{"formula": "dibarium ferrite", "sg": "I4/mmm, #139", "xc": "r2SCAN+rVV10", "volume per atom [Å³/atom]": 14.3}
{"formula": "BiCuSCl2", "sg": "Cmcm", "xc": "DFT (PBE)", "volume per atom [Å³/atom]": 22.7, "measured": "volume 21.81 Å³/atom (diffraction)"}
{"formula": "YPtSi2", "sg": "Immm, #71", "xc": "r2SCAN meta-GGA", "volume per atom [Å³/atom]": 18.0}
{"formula": "CsCoCrSe2", "sg": "I-4m2, #119", "xc": "r2SCAN meta-GGA", "volume per atom [Å³/atom]": 24.9}
{"formula": "Ti2BS", "sg": "P-3m1", "xc": "DFT (PBE)", "volume per atom [Å³/atom]": 13.6}
{"formula": "C2NCl3", "sg": "P2_1/m, #11", "xc": "r2SCAN+D4", "volume per atom [Å³/atom]": 21.6}
{"formula": "Tl2HgTiSe4", "sg": "P2/m, #10", "xc": "r2SCAN+rVV10", "volume per atom [Å³/atom]": 25.4}
{"formula": "AuGaTe2", "sg": "Ibam, #72", "xc": "r2SCAN meta-GGA", "volume per atom [Å³/atom]": 30.5}
{"formula": "Sr3Ti2Tc2O11", "sg": "Cmm2", "xc": "r2SCAN+U", "volume per atom [Å³/atom]": 12.1}
{"formula": "BeGa2Se4", "sg": "I-4, #82", "xc": "rev-vdW-DF2", "volume per atom [Å³/atom]": 22.4}
{"formula": "Pb2Th5O12", "sg": "C2/m, #12", "xc": "DFT (PBEsol)", "volume per atom [Å³/atom]": 16.1}
{"formula": "CaMn4O8", "sg": "Cm, #8", "xc": "r2SCAN+U", "volume per atom [Å³/atom]": 11.1}